Calculated properties

formula  symmetry  case  functional  remark  result  lab value
LiGaO2 (lithium gallate)  Cmmm, #65  -  PBE  -  atomic volume 11.6 A^3/atom  LiGaO2 (Pna21): volume 10.75 Å³/atom (diffraction)
HfS2  -  sheet  PBE  -  IP 6.67 eV  -
InBiS2  P3m1  at 1.5 GPa  GW (G0W0 from PBE)  -  calculated band-gap energy 1.21 eV  -
HfZrGe4Si2O16  C2/m, #12  -2.25% biaxial strain in the (001) plane  SCAN  doubtful: it includes the strain energy of another functional's geometry  energy relative to the unstrained structure 9.925 meV atom⁻¹  -